First-principles data

[PET-OMat-S (machine-learned potential)] Mn3S2Se [No. 71]: energy of formation = -0.45 eV per atom
[PET-OMAD-S (machine-learned potential)] S3Se2Sn4Te3, 2D sheet: energy of formation = -0.24 eV per atom
[PBEsol] Li2Si3Zn [No. 156] (remark: doubtful: it includes the strain energy of another functional's geometry): energy of formation = -0.13 eV per atom
[r2SCAN] C4HfZr3 [No. 65] (remark: doubtful: it includes the strain energy of another functional's geometry): energy of formation = -1.10 eV per atom
[r2SCAN] CdMgO4Zn2 [No. 38]: energy of formation = -1.80 eV per atom
[PBE] CuNiSSe [No. 156] (remark: doubtful: it includes the strain energy of another functional's geometry): energy of formation = -0.14 eV per atom
[r2SCAN+D4] GaIn3Se2Te2 [No. 8], 2D sheet, 1L (remark: doubtful: it includes the strain energy of another functional's geometry): energy of formation = -0.48 eV per atom
[SevenNet-l3i5 (machine-learned potential)] Ba2BiO6Pb [No. 12]: energy of formation = -1.77 eV per atom
[PBE] IrO4Ti [No. 65]: energy of formation = -1.86 eV per atom
[PET-OMat-S (machine-learned potential)] N3PY4 [No. 221]: energy of formation = -1.47 eV per atom
[LDA] FeTi [No. 221] (remark: doubtful: it includes the strain energy of another functional's geometry): energy of formation = -0.43 eV per atom [experimental value: formation enthalpy -45 kJ/mol (at 298 K, by solution calorimetry)]
[LDA] BiVP2Br2 [Pm] (remark: doubtful: it includes the strain energy of another functional's geometry): energy of formation = -0.33 eV per atom